Computed values

crystal	space group	case	method	remark	result	expt.
Ga₇AlAs₇Sb	R3m, No. 160	-	r2SCAN+D3(BJ)	-	volume per atom 23.2 Å³/atom	-
Mo₂RhNi	P4/mmm, No. 123	-	r²SCAN	-	C13 209.9 GPa; C33 396.4 GPa; C44 162.5 GPa; Poisson's ratio from the Hill-averaged bulk and shear moduli 0.307; polycrystalline longitudinal elastic wave velocity vl 6.376 km s⁻¹; shear sound speed (polycrystalline) 3.363 km s⁻¹	-
AlGaSnI₆	R3, No. 146	+1% uniaxial strain along [1-100]	rVV10	-	theoretical Eg 1.90 eV	-
Pb₂SiS₄	Ama2, No. 40	-	r²SCAN	-	volume per atom 25.0 Å³/atom	Pb2SiS4 (P21/c): volume = 24.43 Å³/atom (diffraction)
SrSnS₂	R-3m, No. 166	-	GGA-PBEsol	-	elastic Debye temperature θD 298.6 K	-
Ge₃SnC₄	Pm, No. 6	-	HSE	-	ΔEf 0.97 eV per atom	-
CdPbTeO6	P312	-	SevenNet-l3i5 (machine-learned potential)	-	shear modulus (VRH average) 34.87 GPa; VRH Young's modulus 93.25 GPa; C11 200.3 GPa; C12 115.5 GPa; C13 52.23 GPa; C33 101.7 GPa	-
Na₂AgF₃	Immm, No. 71	-	PET-MAD-S 1.6 (machine-learned potential)	without LO-TO splitting	maximum zone-center phonon frequency (no LO-TO splitting) 307 cm-1	-
SrCa₂PbTeSe₃	Pm, No. 6	-	PET-OMAD-S (machine-learned potential)	without LO-TO splitting	maximum zone-center phonon frequency (no LO-TO splitting) 213 cm-1	-
InGaBP₃	P6₃mc, No. 186	-2% biaxial strain in the (0001) plane	r²SCAN	-	relative change in the (0001) interplanar spacing 0.684 %	-
AlGeO₃	P-31m, No. 162	-	HSE06+BSE	-	BSE refractive index at 589 nm 1.881	-
YNiAuZn	R3m	-	vdW-DF-C09	-	volume per atom 17.7 Å³/atom	-